{"formula": "Ni3In", "sg": "Pm-3m", "xc": "rSCAN", "formation energy [eV atom⁻¹]": -0.05, "experiment": "Ni3In (P63/mmc): formation enthalpy = -46.93 kJ/mol, or -0.1216 eV/atom (298.15 K, experimental value quoted from Schmid)"}
{"formula": "trigonal Cd4Mg2S3Se3", "sg": "P3m1", "xc": "PBE", "remark": "doubtful: it includes the strain energy of another functional's geometry", "formation energy [eV atom⁻¹]": -0.86}
{"formula": "tetragonal zinc gallium sulfide (ZnGa2S4)", "sg": "P-42m", "xc": "PBE+D3(BJ)", "formation energy [eV atom⁻¹]": -0.82}
{"formula": "monoclinic ordered GaP0.25As0.5Sb0.25", "sg": "Cm", "xc": "rSCAN", "remark": "doubtful: it includes the strain energy of another functional's geometry", "formation energy [eV atom⁻¹]": -0.38}
{"formula": "cubic Ti2CrPt", "sg": "Fm-3m", "xc": "PET-OMat-S (machine-learned potential)", "formation energy [eV atom⁻¹]": -0.53}
{"formula": "defect chalcopyrite cadmium gallium telluride", "xc": "AM05", "formation energy [eV atom⁻¹]": -0.35}
{"formula": "orthorhombic AgIn3", "sg": "Cmmm", "xc": "TPSS", "remark": "doubtful: it includes the strain energy of another functional's geometry", "formation energy [eV atom⁻¹]": 0.05}
{"formula": "trigonal ordered In0.5Ga0.5As", "sg": "P3m1", "xc": "SevenNet-l3i5+D3(BJ) (machine-learned potential)", "formation energy [eV atom⁻¹]": -0.21}
{"formula": "rock-salt SnP", "sg": "Fm-3m", "xc": "PBE+D3(BJ)", "formation energy [eV atom⁻¹]": -0.07}
{"formula": "cubic In3O4", "sg": "Fd-3m", "xc": "PBE", "formation energy [eV atom⁻¹]": -1.40}
{"formula": "zinc blende indium mononitride", "xc": "SevenNet-l3i5 (machine-learned potential)", "formation energy [eV atom⁻¹]": 0.06, "experiment": "InN (P63mc): formation enthalpy = -4.8 kcal/mol, or -0.104 eV/atom (298 K)"}
{"formula": "trigonal Ga2NI", "sg": "P3m1", "xc": "rev-vdW-DF2", "remark": "doubtful: it includes the strain energy of another functional's geometry", "formation energy [eV atom⁻¹]": -0.07}
{"formula": "monoclinic B6N5As", "sg": "Cm", "xc": "TPSS", "remark": "doubtful: it includes the strain energy of another functional's geometry", "formation energy [eV atom⁻¹]": -0.74}
{"formula": "Cs2Mn3GeP4", "sg": "C222", "xc": "PBE", "formation energy [eV atom⁻¹]": -0.37}
{"formula": "monoclinic ordered In0.5Ga0.5", "sg": "C2/m", "xc": "PBEsol", "formation energy [eV atom⁻¹]": 0.06}
{"formula": "rhombohedral Li2VOsO6", "sg": "R3", "xc": "LAK", "remark": "doubtful: it includes the strain energy of another functional's geometry", "formation energy [eV atom⁻¹]": -1.99}
{"formula": "cubic hafnium disilicide (HfSi2)", "sg": "Fm-3m", "xc": "AM05", "formation energy [eV atom⁻¹]": 0.19}
{"formula": "Zr6GaSn", "sg": "P-6m2", "xc": "PET-OMat-S (machine-learned potential)", "formation energy [eV atom⁻¹]": -0.32}
{"formula": "hexagonal Co6CdP4", "sg": "P-6m2", "xc": "PBE", "formation energy [eV atom⁻¹]": -0.48}
{"formula": "orthorhombic Ta3CN2", "sg": "Amm2", "xc": "r²SCAN+rVV10", "remark": "doubtful: it includes the strain energy of another functional's geometry", "formation energy [eV atom⁻¹]": -1.10}
{"formula": "trigonal TiMo2CN2", "sg": "P-3m1", "xc": "PET-OMat-S (machine-learned potential)", "formation energy [eV atom⁻¹]": -0.60}
{"formula": "monoclinic ordered Sc0.5In0.25Al0.25N", "sg": "P2/m", "xc": "PBE", "remark": "doubtful: it includes the strain energy of another functional's geometry", "formation energy [eV atom⁻¹]": -1.04}
{"formula": "orthorhombic AlBP2", "sg": "Amm2", "xc": "PET-OMAD-S (machine-learned potential)", "remark": "doubtful: it includes the strain energy of another functional's geometry", "formation energy [eV atom⁻¹]": 0.21}
{"formula": "orthorhombic CoNiB", "sg": "Fmmm", "xc": "PBEsol", "formation energy [eV atom⁻¹]": -0.32}